Simulation summary

Within MACE-MPA-0 (machine-learned potential), Ba₂TiTe₄ (I4/mmm, tetragonal) is found to have a K_0 of 36 GPa.
Li₂Ni₃C (P4₃32, cubic) was studied in DFT (PBE), where its net spin moment equals 0.00 μ_B/atom.
Within DFT (PBEsol), Co2NiSi6 (Immm) (+1.5% uniaxial strain along [001], other dimensions held) is found to have a calculated band-gap energy of 0.00 eV.
Y₄AsO₄Cl (P2/m, monoclinic) (uniaxial [010] strain of +1%, laterally clamped) was studied in MACE-MPA-0+D3(BJ) (machine-learned potential), where its E(ε) − E(0) equals 0.795 meV atom⁻¹ and its uniaxial stress (tension positive) equals 1.467 GPa.
zinc chromite (ZnCr₂O₄) (I4₁/amd, tetragonal) was studied in DFT (PBE), where its calculated band-gap energy equals 1.41 eV.
iron selenide (FeSe) (P6₃/mmc, hexagonal) was studied in rev-vdW-DF2, where its density of states within about 0.2 eV of the Fermi energy equals 1.106 states/eV per atom, its Fermi-surface average of v_F equals 2.759 10⁵ m/s, its spin polarization around the Fermi energy equals -39.95 % and its maximum local spin moment equals 1.958 Bohr magnetons.
Within PBE+D3(BJ), Al2SeS (P-6m2) is found to have a CBM effective mass of 0.81 m_0.
AlBN2 (P3m1) (-1.5% biaxial strain in the (0001) plane) was studied in GW (G₀W₀@PBEsol), where its calculated band-gap energy equals 5.22 eV.
Within DFT (r2SCAN), Hf₂Zr₅N₇ (C2/m, monoclinic) (ordered, space group C2/m, 38% unlike pairs) is found to have a cell volume per atom of 11.9 Å3/atom.
Within PBE+D3(BJ), MoReS₃Te (P3m1, trigonal) (ε_biax = -1% in the (0001) plane) is found to have a strain along the (0001) plane normal of 0.563 %.
Within PET-MAD-S 1.6 (machine-learned potential), Y3ScIn4B4N12 (P3m1) is found to have a formation energy from the elements of -0.56 eV per atom.
Within DFT (PBEsol), InAlPAs (P3m1, trigonal) is found to have a lowest zone-centre optic mode frequency (negative when imaginary) of 57.55 cm-1.
Within HSE06@PBE, beta-tridymite SiO2 (P63/mmc) (+1.5% shear strain between [0001] and [1-100]) is found to have a calculated direct band gap of 7.130 eV. Measurements on unstrained SiO2 (P42/mnm) find an optical gap of 8.75 eV (single crystal, 290 K, optical absorption threshold).
PdSeS (P2₁/c, monoclinic) (uniaxial strain ∥ [001]: +2%) was studied in rev-vdW-DF2, where its uniaxial stress (tension positive) equals 0.931 GPa.
Cu₂FeSiTe₄ (Fmm2, orthorhombic) (ε_biax = +1.6% in the (001) plane) was studied in PBE+U, where its net spin moment equals 0.00 μ_B/atom.
Within rigid-ion Morse (force field), Mg₂GeSnO₆ (R3, rhombohedral) (remark: without LO-TO splitting) is found to have a top zone-centre optical mode of 805 cm-1.
NaZrS₂ (R3m, rhombohedral) was studied in DFT (r2SCAN) (remark: doubtful: it includes the strain energy of another functional's geometry), where its formation energy from the elements equals -1.73 eV per atom.
Cs2TlGaCl6 (Fm-3m) was studied in SevenNet-0 (machine-learned potential), where its formation energy from the elements equals -1.56 eV per atom.
Within PET-MAD-S 1.6 (machine-learned potential), NbMo₂ (Fmmm, orthorhombic) is found to have a K_0 of 160 GPa.
A free-standing 2D crystal of FeCoTe₂ (biaxial strain ε_∥ = +0.75%) was studied in DFT (r2SCAN) (remark: doubtful), where its density of states within about 0.2 eV of the Fermi energy equals 0.504 states/eV per atom, its E(ε) − E(0) equals 0.273 meV atom⁻¹ and its average in-plane stress σ_2D (+ tensile, − compressive) equals 0.511 N/m.
Within PBE0, Hg₂Mn₃O₈ (C2/m, monoclinic) is found to have a maximum local spin moment of 3.007 Bohr magnetons.
In₂GaAs₂Sb (Imm2, orthorhombic) was studied in PET-OMat-S (machine-learned potential), where its cell volume per atom equals 29.7 Å3/atom.
Within DFT-LDA, a free-standing 2D crystal of ordered In₀.₅Ga₀.₅S is found to have an ionisation energy of 6.54 eV.
Within DFT (r2SCAN), CsRbO (F4̄3m, cubic) (ε_biax = -0.5% in the (001) plane) is found to have a CBM effective mass of 0.36 m_0.